Simulation summary

| formula | space group | system | method | mean atomic volume [A^3/atom] | measured |
|---|---|---|---|---|---|
| C12H24N2S2 | P-1 | at 4.5 gigapascals | HSE06+D3(BJ) | 7 | - |
| SnTe3 | P4/nmm | - | PET-OMAD-S (machine-learned potential) | 31 | - |
| Ru3Co4Ag | Cm | - | PET-OMat-S (machine-learned potential) | 13 | - |
| B2ClBr5 | Pm | at 1 gigapascals | rev-vdW-DF2 | 27 | - |
| GeF4 | C2/c | - | HSE06+D3(BJ) | 15 | GeF4 (I-43m): volume 16.50 Å³/atom (diffraction) |
| C6H4FNO | P2_1 | - | PET-MAD-S 1.6+D3(BJ) (machine-learned potential) | 11 | - |
| Sc3Hf2TaRu6 | Cmmm | - | PBEsol | 16 | - |
| Pt3Te2 | Cmcm | - | r²SCAN | 20 | - |